With DFT-r2SCAN, we obtain for CaPa2As4 (space group I-42d) a mass density of 8.26 g/cm^3, a ΔE vs. competing phases of 38 meV/atom and a cohesive energy (E_coh) of 4.98 eV per atom. Calculations on SrMgSn (space group Pnma, #62) with DFT-PBE yield a net magnetization of 0.00 Bohr magnetons per atom. Calculations on BaMgPt (space group Pnma, #62) with DFT-r2SCAN yield a cell volume per atom of 26.8 Å^3/atom. With DFT-r2SCAN, we obtain for Sc2ZrAl (space group I4/mmm, #139) a largest site-resolved magnetic moment of 0.47 Bohr magnetons, a spontaneous magnetization of 0.00 T, a Fermi-level spin polarization magnitude of 0.0 % and an energy change from FM to the most stable non-FM ordering of -6.4 meV per magnetic atom. Calculations on HgSi2O4Cl2 (space group R-3m, #166) with DFT-HSE06 yield a computed Eg of 4.63 eV. With DFT-r2SCAN, we obtain for MgPtSi (space group Pnma) a cell volume per atom of 16.0 Å^3/atom. Calculations on GdNiSn (space group Pnma, #62) with DFT-PBE yield a computed Eg of 0.00 eV. Calculations on β-V2N (space group P-31m) with DFT-r2SCAN yield a bulk modulus of 287 GPa. Calculations on KNaPd (space group Pnma, #62) with the learned potential PET-MAD, at its own relaxed structure and not DFT's yield a MLIP-relaxed volume of 28.76 Å^3/atom, a MLFF-predicted E_form after MLFF relaxation of 0.058 eV per atom and a ML-potential decomposition energy (negative if stable, all structures relaxed with the same potential) of 142 meV/atom. With DFT-PBE, we obtain for CdFe2SiO6 (space group P-1, #2) an enthalpy of formation of -1.66 eV per atom. Calculations on CuSi2N3 (space group Cmc21, #36) with r2SCAN, on the structure from HSE06 yield an optical relative permittivity at the r²SCAN level of 5.27. With DFT-r2SCAN, we obtain for Ti2VC3 (space group I4/mmm) a mass density of 5.22 g/cm^3, a ΔE vs. competing phases of 34 meV/atom, a cohesive energy (E_coh) of 6.97 eV per atom and a density of states at the Fermi level of 0.33 per eV per atom. With G0W0@r2SCAN, we obtain for MnSi2O5 (space group C2/c) (start: r²SCAN) a r2SCAN+G0W0 band gap of 6.56 eV, a smallest same-spin direct gap from G0W0 on top of r²SCAN of 6.61 eV, a CBM spin splitting (G0W0, r²SCAN starting point) of 0.00 eV and a quasiparticle spin splitting of the VB edge in r²SCAN-based G_0W_0 of 0.00 eV. With r2SCAN+rVV10, we obtain for Co(OH)2 (space group C2/m, #12) (remark: the magnetic order is undecided) a net magnetization of 0.30 Bohr magnetons per atom. Calculations on KSc2PS2 (space group R-3m, #166) with r2SCAN+rVV10 yield a cell volume per atom of 21.5 Å^3/atom. With r2SCAN+U+rVV10, we obtain for Sr2FeO3Br (space group P4/nmm, #129) a cell volume per atom of 16.7 Å^3/atom. Experiment gives it a volume of 16.72 Å³/atom (diffraction). With DFT (LDA), we obtain for NaLa2PS2 (space group P-3m1, #164) (compare: mixture) a LDA equilibrium volume of 24.66 Å^3/atom and a LDA-calculated formation enthalpy ΔHf at 0 K of -1.769 eV per atom. With DFT-HSE06, we obtain for ThSiO4 (space group I41/amd, #141) a computed Eg of 6.99 eV. Calculations on HfCu2P2 (space group P-3m1, #164) with DFT-HSE06 yield a cell volume per atom of 15.4 Å^3/atom. Calculations on Rb5NaSe3 (space group Amm2, #38) with G0W0@r2SCAN, before the exciton yield a computed G0W0 band gap without excitonic effects of 3.61 eV. With DFT-r2SCAN, we obtain for K2NbHO3 (space group I4mm, #107) an enthalpy of formation of -2.09 eV per atom. Calculations on BaCa2F6 (space group Immm, #71) with DFT-r2SCAN yield a cell volume per atom of 15.5 Å^3/atom. Calculations on Ni2CoGa (space group I4/mmm, #139) with DFT-PBE yield a net magnetization of 0.51 Bohr magnetons per atom. Calculations on YPaO4 (space group I41/amd) with r2SCAN+rVV10 yield a bulk modulus of 214 GPa. Calculations on Cs2AgPS4 (space group Fddd, #70) with r2SCAN+rVV10 yield a mass density of 3.55 g/cm^3, a ΔE vs. competing phases of 22 meV/atom and a cohesive energy (E_coh) of 3.48 eV per atom. With DFT-HSE06, we obtain for ordered RbAlSe1.5S0.5 (space group Cm, #8) a computed minimum direct energy gap of 3.94 eV. Calculations on AgBS3 (space group P21/c, #14) with DFT-PBEsol yield an enthalpy of formation of -0.25 eV per atom. Calculations on EuTa2Os4Si2 (space group I4/mmm, #139) with DFT-r2SCAN yield an enthalpy of formation of -0.48 eV per atom. Calculations on NaCl-type CsF with PBE0 yield an enthalpy of formation of -2.72 eV per atom. As measured, it has a formation enthalpy of -553.5 kJ/mol (cubic, 298 K). Calculations on Y2Fe3Ir (space group R-3m, #166) with DFT-PBE yield a largest site-resolved magnetic moment of 2.32 Bohr magnetons, a spontaneous magnetization of 0.72 T, a Fermi-level spin polarization magnitude of 11 % and an energy change from FM to the most stable non-FM ordering of 79 meV per magnetic atom. With DFT-r2SCAN, we obtain for CsTiCl3 (space group Imm2, #44) a cell volume per atom of 28.3 Å^3/atom. With HSE06+D3, we obtain for Mg3Bi2 (space group P-3m1, #164) a net magnetization of 0.00 Bohr magnetons per atom.